DFT results

* monoclinic InCs2BTe5 (space group Pc): r2SCAN+rVV10 volume 40 Å³ per atom
* Cs10Ag5MnTa4Te20 (space group Fdd2): r2SCAN+rVV10 volume 40 Å³ per atom
* Ta2ZnC (space group P-3m1): DFT (PBEsol) volume 14 Å³ per atom
* hexagonal Al8Re3Sc (space group P6/mmm): DFT (r2SCAN) volume 15 Å³ per atom
* NdOBr (space group P4/nmm): DFT (r2SCAN) volume 22 Å³ per atom [experiment: volume 20.49 Å³/atom (diffraction)]
* orthorhombic GaZnPtYb (space group Pnma): DFT (r2SCAN) volume 18 Å³ per atom
* monoclinic Al2CaSr2As2P2 (space group C2/c): DFT (r2SCAN) volume 25 Å³ per atom
* triclinic InP4O11 (space group P-1): r2SCAN+rVV10 volume 13 Å³ per atom
* B2 RbF: DFT (r2SCAN) volume 19 Å³ per atom [experiment: RbF (Fm-3m): volume 22.43 Å³/atom (diffraction)]
* trigonal Tl23GaP12O42 (space group P31m): DFT (r2SCAN) volume 17 Å³ per atom
* Tl3ScIn2Se6 (space group C2/m): r2SCAN+rVV10 volume 26 Å³ per atom
* monoclinic Pt2Sb3Te (space group Pc): r2SCAN+rVV10 volume 23 Å³ per atom